Crystal	Space group	Functional	ΔHf [eV/atom]	measured
MnNb2O6	Pbcn	r²SCAN	-2.76	-
InGaBr3	P2_1/c	r2SCAN+rVV10	-0.83	-
Bi2Al4O9	Pbam	HSE	-2.50	-
SnSiO3	P2/c	r2SCAN+rVV10	-2.38	-
Li2Ti2Sb2O	I4/mmm	r²SCAN	-1.30	-
Cu2HgSiTe2Se2	C2	HSE06+D3	-0.26	-
CdZn2S3	Cmc2_1	r²SCAN	-0.92	-
FeAl	P4/mmm	r²SCAN	-0.25	FeAl (Pm-3m): formation enthalpy = -0.26 eV/atom (thermochemical measurement)
Ag2HgSnTe2S2	C2	r²SCAN	-0.22	-
Cd4Zn11CrSe16	I222	r²SCAN	-0.79	-
Tb3AuO6	P-1	r²SCAN	-3.01	-
Ba8Bi4O17	Cm	r2SCAN+rVV10	-2.25	-
Bi2CoO6	P321	r²SCAN	-1.08	-
Fe3Ni8	Cmmm	r²SCAN	-0.12	-
SrCrHO2	P4/mmm	r²SCAN	-2.14	-
Bi2TeSe2	R3m	optB86b-vdW	-0.34	Bi2TeSe2 (R-3m): formation enthalpy = -128 kJ/mol